DFT results

Within G0W0 from r2SCAN (with r2SCAN's spin-orbit coupling added), Rb2Li4O3 (space group I4/mmm) is found to have a calculated minimum direct band gap (G0W0+SOC) of 3.99 eV and a calculated G0W0+SOC direct–fundamental gap difference of 0.00 eV.

Cs₁₂Mg₁₁OsCl₃₆ (space group No. 162) was studied in HSE06, where its calculated band-gap energy (incl. SOC) equals 3.57 eV.

Within r²SCAN, BiTh₃N₃ (space group No. 12) is found to have a modulus of rigidity of 47 GPa and a modulus of elasticity of 124 GPa.

Within r²SCAN, Zr₅O₂ (space group No. 15) is found to have a bulk modulus K of 151 GPa.

The (100) surface plane of Hf₄MoGe₃ (space group No. 140) was studied in r²SCAN, where its WF equals 4.0 eV.

ordered TaGa₂.₅Al₀.₅ (space group No. 4) was studied in r²SCAN, where its mean atomic volume equals 16 Å³ per atom.

Within r²SCAN, Pt₄Sc₃InO₁₄ (space group No. 166) is found to have a calculated band gap E_g of 2.3 eV.

Within r²SCAN, TiW₂C₃ (space group No. 194) is found to have a formation enthalpy of -0.5 eV/atom.

Ba₂Nb₇O₆N₄ (space group No. 139) was studied in r²SCAN, where its mean atomic volume equals 14 Å³ per atom.

ordered Ba₀.₅Sr₀.₅O (space group No. 166) was studied in a fit to the RPA's screening (on r2SCAN's bands), where its range-separation parameter equals 1.37 Å⁻¹.

β-K2SO4-type barium orthosilicate was studied in r²SCAN, where its mean atomic volume equals 16 Å³ per atom. Measurements on it find a volume of 15.84 Å³/atom (diffraction).

The (001) surface plane of Nb₃Re₂Sn₂ (space group No. 139) was studied in r²SCAN, where its γ_surf equals 0.4 J m-2.

Within r²SCAN, CsTiVW₇Si₁₈N₃₆ (space group No. 187) is found to have a mean atomic volume of 13 Å³ per atom.

Within r2SCAN+rVV10, Sr2AgAsTe (space group P63/mmc) is found to have a density ρ of 5.52 g cm⁻³, a formation energy with respect to competing phases of 9 meV/atom and a cohesive energy E_c of 3.88 eV/atom.

Within r2SCAN+rVV10, AlAs (aluminum arsenide) (space group No. 186) is found to have a mean atomic volume of 23 Å³ per atom. When AlAs (F-43m) is measured, the volume is 22.67 Å³/atom (diffraction).

Within HSE06, ordered PbZr₀.₇₅Ti₀.₂₅O₃ (space group No. 6) is found to have a calculated band-gap energy (incl. SOC) of 3.65 eV, a density ρ of 7.88 g cm⁻³ and a formation energy with respect to competing phases of 39 meV/atom.